Calculations on Al7Ni3Yb6O24 [#220] with r²SCAN+U yield an average volume per atom of 10.8 Å^3/atom.

Calculations on ErPt2B [P6222] with DFT (r2SCAN) yield an average volume per atom of 16.0 Å^3/atom.

Calculations on VBr2 [Fd-3m] with r²SCAN+U+rVV10 yield an average volume per atom of 25.5 Å^3/atom.

Calculations on Tc3CsTe3 [#176] with DFT-PBEsol yield an average volume per atom of 27.7 Å^3/atom.

With DFT (r2SCAN), we obtain for Cr5GaGe2 [I4/mcm] (no spin) an average volume per atom of 12.4 Å^3/atom.

With r²SCAN+U, we obtain for Ni2BiBP2O10 [#11] an average volume per atom of 10.8 Å^3/atom. Experimentally, it has a volume of 10.81 Å³/atom (293 K, diffraction).

Calculations on TiCrRb2Cl6 [#5] with r²SCAN+U+rVV10 yield an average volume per atom of 26.1 Å^3/atom.

Calculations on Lu3Li3Te2O12 [#1] with hybrid DFT (HSE06) yield an average volume per atom of 11.7 Å^3/atom.

Calculations on inverse perovskite PbEu3O with DFT (r2SCAN) yield an average volume per atom of 25.5 Å^3/atom.

Calculations on dichromium pentoxide [#1] with r²SCAN+U yield an average volume per atom of 16.5 Å^3/atom.

Calculations on Pt3Ba2K2 [#199] with DFT (r2SCAN) yield an average volume per atom of 30.7 Å^3/atom.

With DFT (r2SCAN), we obtain for K2GeO2F2 [I4/mmm] an average volume per atom of 13.4 Å^3/atom.